At the SevenNet-0 (machine-learned potential) level, rhombohedral AuIrRh₂Mg₄ [R-3m, no. 166] shows a shear modulus (Hill average) of 26.88 GPa, a Young's modulus (Hill average) of 74.77 GPa, an elastic constant C11 of 173.1 GPa, an elastic constant C12 of 93.05 GPa, an elastic constant C13 of 75.66 GPa and an elastic constant C33 of 191.8 GPa.

At the r2SCAN+rVV10 level, rhombohedral Ge₆SnSe₈ [R-3, no. 148] shows a hole mass (harmonic mean over directions) of 0.947 m_e.

According to SCAN, Hf2Ni3Si4 [P-3m1] has a volume of 14.9 Å³/atom.

At the PBEsol level, cubic AlOsNbMg [F-43m, no. 216] (remark: doubtful: the gap is so narrow that the bands may be inverted) shows a mean electron effective mass of 0.29 m_e.

At the AM05 level, hexagonal SrNaSb [P6₃/mmc, no. 194] shows a volume of 31.3 Å³/atom.

At the r²SCAN level, orthorhombic Hg₃CdTe₄ [Pmn2₁, no. 31] shows a volume of 35.6 Å³/atom.

At the PET-OMAD-S (machine-learned potential) level, NaCl-type BiLu (-0.5% uniaxial strain along [001]) shows a lowest optical phonon at the zone centre (negative if imaginary) of 97.56 cm⁻¹.

At the LDA level, orthorhombic Al₃CuPtNi [Pmm2, no. 25] shows a calculated band gap of 0.00 eV.

According to N12, rhombohedral Zn₃Hg₂S₂Te₃ [R3m, no. 160] (-1.5% uniaxial strain along [1-100]) has a calculated band gap of 0.00 eV.

At the PBEsol level, tetragonal SnBa₂GeO₆ [P4/mmm, no. 123] shows a calculated smallest direct gap of 0.555 eV.

According to vdW-DF-cx, Hg4SiGe3 [Pmm2] has a density of states within about 0.2 eV of the Fermi level of 0.522 states/eV per atom.

At the LDA level, tetragonal PbCu₃ [I4/mmm, no. 139] shows a density of states within about 0.2 eV of the Fermi level of 0.290 states/eV per atom and a mean Fermi velocity of 8.776 10⁵ m/s.

According to r²SCAN, orthorhombic Sn₆SiGe₃ [Imm2, no. 44] (at 1 GPa) has a calculated band gap of 0.00 eV.

At the WC level, orthorhombic SnCdAg₂SSe₃ [Aem2, no. 39] (remark: doubtful: it includes the strain energy of another functional's geometry) shows an energy relative to the Cm order of 36.89 meV/atom.

At the PBEsol level, trigonal Sn₂In₃Au₄Sb [P3m1, no. 156] shows a density of states within about 0.2 eV of the Fermi level of 0.350 states/eV per atom.

At the r²SCAN level, hexagonal AgCuSc₂O₄ [P-6m2, no. 187] shows a volume of 13.3 Å³/atom.

According to HSE06, hexagonal MnB₂ [P6/mmm, no. 191] (+2.4% uniaxial strain along [0001], other dimensions held) has a density of states within about 0.4 eV of the Fermi level of 0.065 states/eV per atom and a largest spin moment on one atom of 3.354 μB. In the lab, unstrained MnB2 (P6/mmm) shows an ordered moment of 2.6 μB (powder, for Mn, neutron diffraction).

According to AM05, tetragonal NbZr₂HfO₈ [I4/mmm, no. 139] has a density of states within about 0.4 eV of the Fermi level of 0.390 states/eV per atom.

At the r²SCAN level, BaRuN3 [C2/m] shows an energy relative to the Pmc21 structure of 21.52 meV/atom.

At the SevenNet-0 (machine-learned potential) level, trigonal SnY₃Mg₂ [P-3m1, no. 164] (+1.2% biaxial strain in the (0001) plane) shows a volume of 27.6 Å³/atom.

According to PET-OMAD-S (machine-learned potential), triclinic In₃Lu₃Se₂S₄ [P1, no. 1] (remark: without LO-TO splitting) has a highest zone-center phonon frequency of 263 cm-1.

At the HSE06 level, rhombohedral Ge₇S₆Se [R-3, no. 148] shows a calculated band gap of 0.46 eV.

According to r²SCAN, zircon VLuO₄ (-3% biaxial strain in the (001) plane) has an energy relative to the unstrained cell of 23.36 meV/atom and a mean in-plane stress, positive in tension of -9.713 GPa.

According to PBEsol, cubic MgTe [F-43m, no. 216] (-1.5% uniaxial strain along [111]) has an onset of strong absorption (10 per μm) of 3.440 eV, a reflectance at 589 nm of 21.62 %, a refractive index at 589 nm of 2.739, an extinction coefficient at 589 nm of 0.001, a refractive index at 193 nm of 1.412 and an extinction coefficient at 193 nm of 2.495.

According to PBEsol+SOC, Mn3N2 [I4/mmm] has a density of states within about 0.2 eV of the Fermi level of 0.709 states/eV per atom, a largest spin moment on one atom of 2.717 μB and a largest orbital moment on one atom, in size of 0.015 μB. In the lab, it shows an ordered moment of 3.4 μB (for Mn, 11 K, neutron powder diffraction).

At the PBEsol level, monoclinic Al₂GaIn₃As₆ [Cm, no. 8] (+1.2% biaxial strain in the (001) plane) shows a volume of 25.7 Å³/atom.

According to r2SCAN+D3(BJ)-ATM, triclinic C₈H₇BrS₂ [P-1, no. 2] has a lowest optical phonon at the zone centre (negative if imaginary) of 24.29 cm⁻¹, a mean electronic relative permittivity of 3.581 and a long-wavelength refractive index (mean over directions) of 1.892.

At the HSE06 level, orthorhombic BiSbO₄ [Cmmm, no. 65] shows a calculated band gap of 2.01 eV.

At the HSE06 level, cubic GeC₂P₄ [Pn-3m, no. 224] shows a calculated band gap of 0.00 eV.

According to LAK, tetragonal Sc₂Rb₂P₂S [I4/mmm, no. 139] has a density of states within about 0.2 eV of the Fermi level of 0.246 states/eV per atom.

At the r²SCAN level, In2Ga3As5 [Imm2] (+3% biaxial strain in the (001) plane, other dimensions held) shows an energy relative to the unstrained cell of 18.89 meV/atom and a mean in-plane stress, positive in tension of 3.848 GPa.

At the r²SCAN level, rhombohedral Cd₄MgS₃Se₂ [R3m, no. 160] shows a volume of 26.3 Å³/atom.